CdZn$_3$Se$_2$STe [Cm]; HSE12; calculated direct gap E$_g$,dir: 2.129 eV
ordered Mg$_{0.8}$Zn$_{0.2}$O [R-3m], -1.6% isotropic strain within the (0001) plane; r2SCANh; calculated direct gap E$_g$,dir: 5.291 eV
CdZn$_2$S$_3$ [I-4m2], +0.75% isotropic strain within the (001) plane; DFT (PBEsol); calculated direct gap E$_g$,dir: 1.562 eV
Ba$_4$Y$_3$LuO$_{10}$ [Cm], -2% isotropic strain within the (010) plane; r2SCAN+SOC; calculated direct gap E$_g$,dir: 2.996 eV
K$_3$InI$_4$ [I4/mmm], +2% strain applied along the [100] axis; HSE06 hybrid DFT; calculated direct gap E$_g$,dir: 2.911 eV
NaLiHfF6 [P312]; mTASK; calculated direct gap E$_g$,dir: 10.04 eV
KCaCO$_3$F [P-6m2]; HSE06 hybrid DFT; calculated direct gap E$_g$,dir: 6.109 eV
InAl2As2Sb [P3m1]; GW (G₀W₀@HSE06); calculated direct gap E$_g$,dir: 1.431 eV
In3AlSe6 [R3], -1.5% biaxial strain in the (0001) plane; r2SCAN meta-GGA; calculated direct gap E$_g$,dir: 0.443 eV
KTaO$_3$ [Pm-3m], +2.4% uniaxial deformation along [001], cell otherwise fixed; PBEsol0; calculated direct gap E$_g$,dir: 4.782 eV; vs measured: unstrained KTaO3 (Pm-3m): smallest direct gap 4.35 eV (single crystal, spectroscopic ellipsometry)
YInS$_2$ [P6$_3$/mmc]; DFT (PBEsol); calculated direct gap E$_g$,dir: 1.796 eV
ordered PbS$_{0.25}$Te$_{0.75}$ [C2/m], +1.5% strain applied along the [010] axis; r2SCAN0; calculated direct gap E$_g$,dir: 1.908 eV
MgAl$_2$O$_4$ [Imma]; HSE06 hybrid DFT; calculated direct gap E$_g$,dir: 6.640 eV
Cu$_2$In$_2$S$_3$Te [C2], +2.4% shear deformation between [100] and [010]; HSE06 hybrid DFT; calculated direct gap E$_g$,dir: 1.144 eV; elastic strain energy: 1.515 meV/atom; shear stress component: 0.859 GPa
A-type La$_2$O$_3$; evGW0@r2SCAN; calculated direct gap E$_g$,dir: 5.867 eV; vs measured: La2O3 (C-form, Ia-3): optical gap 5.6 eV (film, onset of strong absorption, UV absorption edge)
ordered Mg$_{0.2}$Cd$_{0.8}$O [I4/m], +2% biaxial strain in (100), no Poisson relaxation; r2SCAN+rVV10; calculated direct gap E$_g$,dir: 1.504 eV
GeTiO$_4$ [P2$_1$/c]; r2SCAN meta-GGA; calculated direct gap E$_g$,dir: 1.952 eV
rhombohedral GeTe, +3.6% shear deformation between [11-20] and [1-100]; r2SCAN meta-GGA; calculated direct gap E$_g$,dir: 0.856 eV
Ca$_2$CdO$_3$ [Immm]; evGW0@PBEsol; calculated direct gap E$_g$,dir: 4.083 eV
Rb$_2$PdCl$_4$ [P4/mmm], at the lattice parameters of K$_2$PdCl$_4$; DFT (PBEsol); calculated direct gap E$_g$,dir: 1.503 eV
LuMgNO [P4/mmm], at the lattice parameters of LuFeNO; HSE06 hybrid DFT; calculated direct gap E$_g$,dir: 2.252 eV
cubic AlN [F-43m], +2% isotropic strain within the (001) plane; GW (G₀W₀@PBE); calculated direct gap E$_g$,dir: 5.348 eV; vs measured: AlN (F-43m): smallest direct gap 5.93 eV (film, spectroscopic ellipsometry)
Mg$_2$Zn$_3$CdS$_2$Se$_4$ [P1], -4.5% isotropic strain within the (100) plane; DD-RSH-CAM; calculated direct gap E$_g$,dir: 3.379 eV
BaSrCa$_2$P$_2$O [I4mm], +0.5% strain applied along the [001] axis; HISS; calculated direct gap E$_g$,dir: 1.780 eV; elastic strain energy: 0.165 meV/atom; stress along the uniaxial loading direction (positive for tension): 0.428 GPa